{"formula": "Rb2Bi2Hf3S10", "sg": "C2/m", "xc": "r2SCAN+rVV10", "net magnetic moment [μB/atom]": 0.0}
{"formula": "TlRhO2(OH)2", "sg": "P21", "xc": "r2SCAN+rVV10", "shear modulus [GPa]": 58, "Young's modulus [GPa]": 154}
{"formula": "W2Fe2GaSb", "sg": "I-42d", "case": "(102) surface, no spin", "xc": "r2SCAN+rVV10", "surface energy [J/m2]": 2.9}
{"formula": "Hf8Ge8Sb8H", "sg": "Pmm2", "case": "spin polarization neglected", "xc": "r2SCAN+rVV10", "volume [Å³/atom]": 20}
{"formula": "Cs4NiAs2", "sg": "R-3m", "xc": "r²SCAN", "formation energy [eV/atom]": -0.4}
{"formula": "LuSiO3", "sg": "P41212", "xc": "derived from HSE06, and from the study of self-trapping (r2SCAN, with the carrier's self-interaction removed), with any spin-orbit correction", "calculated band gap, with any spin-orbit shift, less the depth of the self-trapped electron's level [eV]": 3.19}
{"formula": "Mg2BN2F", "sg": "P-6m2", "xc": "r2SCAN+rVV10", "bulk modulus [GPa]": 93}
{"formula": "Cu2GeSeS2", "sg": "Imm2", "xc": "HSE", "net magnetic moment [μB/atom]": 0.0}
{"formula": "TiTaO4", "sg": "P21", "xc": "SCAN", "volume [Å³/atom]": 10}
{"formula": "KSrBiMoO6", "sg": "Pna21", "xc": "HSEsol", "calculated band gap [eV]": 3.9}
{"formula": "Ruddlesden–Popper Sr3Ti2O7", "sg": "I4/mmm", "experimental value": "band gap 3.44 eV (powder, 295 K, diffuse reflectance)", "xc": "HSE", "calculated band gap [eV]": 3.5}
{"formula": "Na3ScCl6", "sg": "P-31c", "case": "no spin", "xc": "r2SCAN+rVV10", "density [g/cm³]": 2.24, "cohesive energy [eV/atom]": 3.83}
{"formula": "Sm2TiO5", "sg": "Pnma", "xc": "HSE", "remark": "4f moments left out", "net magnetic moment [μB/atom]": 0.0}
{"formula": "Th2O2S", "sg": "I4/mmm", "case": "(105) surface", "xc": "r²SCAN", "surface energy [J/m2]": 0.5}
{"formula": "GdRhO3", "sg": "Pnma", "xc": "r²SCAN", "remark": "the magnetic order is undecided", "net magnetic moment [μB/atom]": 0.0}
{"formula": "MgPtSi", "sg": "P-62m", "case": "(11-22) slab", "xc": "r²SCAN", "surface energy [J/m2]": 1.1}
{"formula": "Ba2LaCu2TaO9", "sg": "P4/mmm", "xc": "r²SCAN", "density [g/cm³]": 7.59, "energy above competing phases [meV/atom]": 25, "cohesive energy [eV/atom]": 5.78, "states at Fermi level [per eV per atom]": 0.06}
{"formula": "Rb8BaLa6HfO16", "sg": "C2/m", "xc": "r2SCAN+rVV10", "net magnetic moment [μB/atom]": 0.0}
{"formula": "Cu5Nb4O12", "sg": "C2/m", "xc": "r²SCAN", "largest atomic moment [μB]": 0.14}
{"formula": "CsK5Mg6F18", "sg": "P4/mmm", "xc": "r2SCAN+rVV10", "shear modulus [GPa]": 51, "Young's modulus [GPa]": 127}
{"formula": "strontium orthogermanate", "sg": "Pnma", "case": "element: O, temperature: 1200, vacancies: 2", "xc": "PET-MAD corrected by r2SCAN, by classical dynamics", "remark": "an upper limit", "log10 of O's tracer diffusion coefficient (or its upper limit) at 1200 K with 2% of its sites empty, in dynamics under a potential corrected by DFT [cm²/s]": -7.74, "log ionic conductivity of O (or its upper limit) at 1200 K with 2% of its sites empty [log₁₀ of S/cm]": -2.29}
{"formula": "lanthanum dibromide", "sg": "P-3m1", "xc": "r2SCAN+D4", "formation energy [eV/atom]": -2.0}
{"formula": "EuLu6ZrMo12O48", "sg": "P1", "xc": "PBE0", "volume [Å³/atom]": 20}
{"formula": "RhSeCl", "sg": "R3m", "xc": "r2SCAN+rVV10", "net magnetic moment [μB/atom]": 0.0}
{"formula": "GeWO4", "sg": "Cmmm", "xc": "HSE", "calculated least direct gap [eV]": 1.56, "density [g/cm³]": 8.68, "energy above competing phases [meV/atom]": 120}
{"formula": "α-tin(II) sulfide", "xc": "r2SCAN+rVV10", "net magnetic moment [μB/atom]": 0.0}
{"formula": "Ti2Ge", "sg": "I4/mmm", "xc": "r²SCAN", "shear modulus [GPa]": 66, "Young's modulus [GPa]": 169}
{"formula": "Ca2Ni9B", "sg": "P6/mmm", "xc": "r²SCAN", "formation energy [eV/atom]": -0.2}
{"formula": "W2O3(BO3)2", "sg": "R-3c", "case": "(0001) slab", "xc": "r²SCAN", "surface energy [J/m2]": 0.0}
{"formula": "KZnSiO2(BO3)", "sg": "P65", "case": "no spin", "xc": "r²SCAN", "calculated least direct gap [eV]": 4.28}
{"formula": "NiRh3SbO8", "sg": "R-3m", "xc": "r2SCAN+U", "bulk modulus [GPa]": 108}
{"formula": "Ni3CrMo2O12", "sg": "P-1", "xc": "r2SCAN+D4", "net magnetic moment [μB/atom]": 0.0}